orthorhombic platinum dioxide (#64) by hybrid DFT (HSE06) → theoretical minimum direct energy gap 3.47 eV, theoretical E_gap with SO coupling 3.15 eV, theoretical lowest direct energy gap with spin–orbit effects 3.47 eV [observed: PtO2 (P-3m1): band gap 1.3 eV (film, optical)]
triclinic C16H10CdCl2N10S2 (#2) by r2SCAN+rVV10 → elastic constant C44 5.4 GPa, elastic constant C55 9.0 GPa, elastic constant C66 8.4 GPa, elastic constant C14 0.0 GPa, elastic constant C15 -2.5 GPa, elastic constant C16 3.7 GPa
trigonal Sn2GeBr6 (#164) by r2SCAN+rVV10 → conduction-band effective mass 0.52 mₑ
cubic La4P3 (#220) by r2SCAN+rVV10 → elastic constant C11 137 GPa, elastic constant C12 40.9 GPa, elastic constant C44 31.4 GPa